Computed values

With HSE06+D3(BJ), we obtain for rhombohedral Ga$_2$S$_2$Te [R-3m, no. 166] a density of electronic states g(E) within roughly 0.2 eV on either side of the Fermi level of 0.175 states/eV per atom. With HSE06, we obtain for rhombohedral KSmO$_2$ [R-3m, no. 166] (+2.25% [11-20] uniaxial strain) a net magnetic moment μ of 1.25 Bohr magnetons per atom. With HSE06, we obtain for orthorhombic CsPbBr$_3$ (cesium lead tribromide) [Cmcm, no. 63] (+1% [100] uniaxial strain) a calculated smallest direct gap of 3.729 eV, a strain-induced change in total energy of 0.259 meV/atom and an applied uniaxial stress (σ > 0 for tension) of 0.216 GPa. Calculations on As2S2Se [R3m] (+1% biaxial strain in the (0001) plane) with PBEsol+D3 yield a hole eff. mass (directional harmonic avg.) of 0.457 m_e. With MACE-MPA-0 (machine-learned potential), we obtain for tetragonal Nb$_7$Si [I4/mmm, no. 139] a V/N of 17.4 Å³ per atom. With HSE06, we obtain for cubic NbCoCu$_4$ [F-43m, no. 216] (biaxial ε$_∥$ = -3%, (001) plane) a calculated band-gap energy of 0.00 eV. Calculations on rhombohedral RbBiS$_2$ [R3m, no. 160] with TM yield a V/N of 28.3 Å³ per atom. Calculations on orthorhombic Zn$_2$GaMg [Pmma, no. 51] (+2% [001] uniaxial strain) with PBEsol yield a calculated band-gap energy of 0.00 eV. Calculations on KYHfTiO6 [F-43m] (on the lattice of KLaHfTiO6) with r2SCAN (remark: doubtful) yield a hole eff. mass (directional harmonic avg.) of 1.250 m_e. Calculations on tetragonal Fe$_4$Cd$_3$Ge [P4/mmm, no. 123] (in the Fe$_4$Al$_3$Ge lattice) with PBEsol+SOC yield a net magnetic moment μ of 0.62 Bohr magnetons per atom. Calculations on rhombohedral Co$_3$Pt$_2$Al$_3$ [R-3m, no. 166] with PBEsol yield a calculated band-gap energy of 0.00 eV. Calculations on tetragonal Li$_2$BaGeO$_4$ [I-42m, no. 121] with r2SCAN (remark: doubtful) yield a hole eff. mass (directional harmonic avg.) of 1.232 m_e. Calculations on tetragonal Ni$_4$Ag [I4/m, no. 87] with SevenNet-l3i5 (machine-learned potential) yield a formation energy per atom of 0.17 eV/atom. Calculations on YScPt2 [P4/mmm] with SCAN+rVV10 yield a formation energy per atom of -1.44 eV/atom. Calculations on orthorhombic tin(II) selenide [Pnma, no. 62] (-1.5% [001] uniaxial strain) with rev-vdW-DF2 (remark: doubtful) yield an electron effective mass m* of 0.14 m_e. Calculations on Ir5Al6 [Immm] with MACE-MPA-0 (machine-learned potential) (remark: without LO-TO splitting) yield a highest phonon wavenumber at q = 0 (without LO–TO splitting) of 361 cm-1. Calculations on rhombohedral GeSn$_8$C [R3m, no. 160] with r2SCAN yield a V/N of 30.2 Å³ per atom. With PBEsol, we obtain for orthorhombic Hf$_2$CdC [Cmcm, no. 63] a density of electronic states g(E) within roughly 0.2 eV on either side of the Fermi level of 0.352 states/eV per atom. Calculations on monoclinic Ba$_2$La$_2$Cu$_2$Se$_3$S$_3$ [Pm, no. 6] (+4.5% (001) biaxial strain, out-of-plane dimension fixed) with HSE06 yield a mean nearest-neighbor separation of 2.748 Å, a shortest Cu nearest-neighbour distance of 2.339 Å and a largest Cu–ligand distance in the first coordination shell of 2.949 Å. With r2SCAN, we obtain for Y2Pt3Pd3 [Pmmm] (+3% biaxial strain in the (001) plane) a calculated band-gap energy of 0.00 eV. With vdW-DF2, we obtain for orthorhombic Mg$_2$Zn$_3$S$_2$Se$_3$ [Imm2, no. 44] (biaxial ε$_∥$ = +1%, (010) plane) a calculated smallest direct gap of 1.835 eV. With PET-OMat-S (machine-learned potential), we obtain for tetragonal Pt$_4$GeSi [P4/mmm, no. 123] an elastic stiffness constant C$_{44}$ of 48.78 GPa, a ν$_H$ of 0.360, a longitudinal sound speed in the polycrystalline material of 4.161 km/s, a transverse elastic wave velocity in the polycrystal of 1.947 km/s and a Debye temperature from elastic constants of 256.7 K. Calculations on ZrCr6Ge6 [P6/mmm] (-2.25% uniaxial strain along [0001]) with PET-OMat-S (machine-learned potential) yield a V/N of 13.9 Å³ per atom. Calculations on cubic Cr$_3$Sn [Pm-3n, no. 223] (in the Cr$_3$Al lattice) with BEEF-vdW yield a largest single-site spin moment (m$_{max}$) of 0.000 μ_B, a ν$_H$ of 0.321, a longitudinal sound speed in the polycrystalline material of 7.411 km/s, a transverse elastic wave velocity in the polycrystal of 3.804 km/s and a Debye temperature from elastic constants of 552.0 K. With vdW-DF3-opt1, we obtain for rhombohedral AgBC$_4$PN$_3$ [R3m, no. 160] (+2.4% [11-20] uniaxial strain) (remark: doubtful) a hole eff. mass (directional harmonic avg.) of 2.419 m_e. With MACE-MPA-0 (machine-learned potential), we obtain for tetragonal GdSc$_2$ZnN [P4/mmm, no. 123] an elastic stiffness constant C$_{44}$ of 53.52 GPa, a ν$_H$ of 0.257, a longitudinal sound speed in the polycrystalline material of 5.444 km/s, a transverse elastic wave velocity in the polycrystal of 3.114 km/s and a Debye temperature from elastic constants of 388.2 K. Calculations on tetragonal Nd$_2$NiO$_4$ [I4/mmm, no. 139] with PBEsol yield a V/N of 12.4 Å³ per atom. When it is measured, the volume is 12.96 Å³/atom (diffraction). Calculations on tetragonal Mn$_3$Rh [P-4m2, no. 115] with r2SCAN yield a net magnetic moment μ of 0.00 Bohr magnetons per atom. Calculations on orthorhombic UPt [Cmcm, no. 63] with PBEsol (remark: doubtful: a label or description may not fit the structure that was computed; without LO-TO splitting) yield a highest phonon wavenumber at q = 0 (without LO–TO splitting) of 160 cm-1. Calculations on rhombohedral PtN$_2$O$_2$ [R-3m, no. 166] with rev-vdW-DF2 yield an extinction coefficient k at 193 nm of 0.937. With HSEsol, we obtain for Ca2GeSe4 [Cmmm] a calculated smallest direct gap of 0.355 eV. Calculations on hexagonal Nb$_6$CuAsP [P-6, no. 174] (biaxial ε$_∥$ = -1.2%, (0001) plane) with HSE06 yield a density of electronic states g(E) within roughly 0.2 eV on either side of the Fermi level of 0.696 states/eV per atom, a strain-induced change in total energy of 2.794 meV/atom and an average in-plane stress (tensile positive) of -2.520 GPa.